First-principles data

Formula & Symmetry & Functional & Remark & Result & experiment \\
\hline
Cs₃RbCd₂Cl₈ & P-3m1 & HSE & - & calculated smallest direct gap 5.52 eV; calculated SOC-corrected band gap 5.48 eV & - \\
Li₂BaGeS₄ & I-42m & HSE & - & calculated smallest direct gap 3.25 eV; calculated SOC-corrected band gap 3.25 eV & band gap = 3.66 eV (powder) \\
Tl₂ScF₅ & C2/c & r²SCAN & - & calculated smallest direct gap 4.55 eV; calculated SOC-corrected band gap 4.22 eV & - \\
Na₅TlF₈ & I-4 & HSE & - & calculated smallest direct gap 5.29 eV; calculated SOC-corrected band gap 5.29 eV; calculated spin-orbit-corrected direct band-gap energy 5.29 eV & - \\
Cs₃K₂NpO₆ & C2/m & HSE & - & calculated smallest direct gap 3.30 eV; calculated SOC-corrected band gap 2.89 eV; calculated spin-orbit-corrected direct band-gap energy 2.92 eV & - \\
Na3Sc2NpSe6 & C2/m & HSE & - & calculated smallest direct gap 1.81 eV & - \\
Na₃AgU₂Se₆ & C2/m & HSE & - & calculated smallest direct gap 2.13 eV & - \\
Ba3HfTa4O15 & Pc & HSE & - & calculated smallest direct gap 4.21 eV; calculated SOC-corrected band gap 3.84 eV; calculated spin-orbit-corrected direct band-gap energy 4.14 eV & - \\
Mg₄N₂S & Cmcm & HSE & - & calculated smallest direct gap 2.60 eV; calculated SOC-corrected band gap 2.46 eV & - \\
CaAg₆Cl₈ & P-3 & HSE & - & calculated smallest direct gap 3.43 eV; calculated SOC-corrected band gap 3.12 eV & - \\
Cm(NO₃)(OH)₂ & P2₁ & HSE & - & calculated smallest direct gap 5.00 eV; calculated SOC-corrected band gap 4.33 eV & - \\
NdSmGeI₂ & P3m1 & HSE & 4f levels left out & calculated smallest direct gap 0.72 eV & - \\
K₂Ca₂BiSb & P4mm & HSE & - & calculated smallest direct gap 1.95 eV; calculated SOC-corrected band gap 1.50 eV; calculated spin-orbit-corrected direct band-gap energy 1.50 eV & - \\
Pb₄GeTeS₄ & R3m & HSE & - & calculated smallest direct gap 0.88 eV; calculated SOC-corrected band gap 0.49 eV; calculated spin-orbit-corrected direct band-gap energy 0.49 eV & - \\
Be4B6O12Se & I-43m & HSE & - & calculated smallest direct gap 8.50 eV; calculated SOC-corrected band gap 8.42 eV & - \\
CaHAsO4·2H2O & Cc & HSE & - & calculated smallest direct gap 6.34 eV; calculated SOC-corrected band gap 6.33 eV & - \\
B₂TeO₅ & C2/c & r2SCAN+rVV10 & - & calculated smallest direct gap 3.97 eV; calculated SOC-corrected band gap 3.95 eV & - \\
Ba₂Ga₂SiO₇ & P2₁ & HSE & - & calculated smallest direct gap 5.09 eV; calculated SOC-corrected band gap 5.08 eV & - \\
C₁₂H₂₄B₂F₈GdNa₅O₂₁ & R32 & HSE & - & calculated smallest direct gap 6.99 eV & - \\
Ra2YBiO6 & Fm-3m & HSE & - & calculated smallest direct gap 3.58 eV; calculated SOC-corrected band gap 3.61 eV; calculated spin-orbit-corrected direct band-gap energy 3.61 eV & - \\
Rb2LiMnBr5 & Cmc21 & HSE & - & calculated smallest direct gap 4.75 eV & - \\
RaHg₂F₈ & I422 & HSE & - & calculated smallest direct gap 2.37 eV; calculated SOC-corrected band gap 2.23 eV & - \\
Ba3Sc2NpO9 & P-3m1 & HSE & - & calculated smallest direct gap 3.63 eV & - \\
PtI₃Br & Cc & r2SCAN+rVV10 & - & calculated smallest direct gap 0.91 eV; calculated SOC-corrected band gap 0.59 eV & - \\